## antifluorite Mg2Ge (Fm-3m)
BLYP results
bulk modulus K: 46 GPa
experiment: bulk modulus 54.6 GPa (Voigt average from measured stiffnesses)

## Cr3C2 (Pnma)
revPBE results
bulk modulus K: 309 GPa
experiment: bulk modulus 292 GPa (powder, synchrotron XRD in a diamond anvil cell to 44.5 GPa)

## zincblende GaAs
revPBE+D3 results
bulk modulus K: 70 GPa
experiment: bulk modulus 75 GPa (cubic)

## hexagonal ReB2 (P63/mmc)
RPBE results
bulk modulus K: 329 GPa
experiment: bulk modulus 334 GPa

## B2 LaAg
LAK results
bulk modulus K: 47 GPa
experiment: bulk modulus 48.9 GPa (270 K, from measured elastic constants)

## CuH (P63mc)
revPBE results
bulk modulus K: 101 GPa
experiment: bulk modulus 72.5 GPa (298 K, DAC XRD compression)

## inverse spinel NiFe2O4 (Imma), on the r2SCAN+U structure
RPA results
bulk modulus K: 187 GPa
experiment: NiFe2O4 (Fd-3m): bulk modulus 198.2 GPa

## rocksalt TiC
r2SCAN+rVV10 results
bulk modulus K: 267 GPa
experiment: bulk modulus 242 GPa (cubic, polycrystal, 293 K)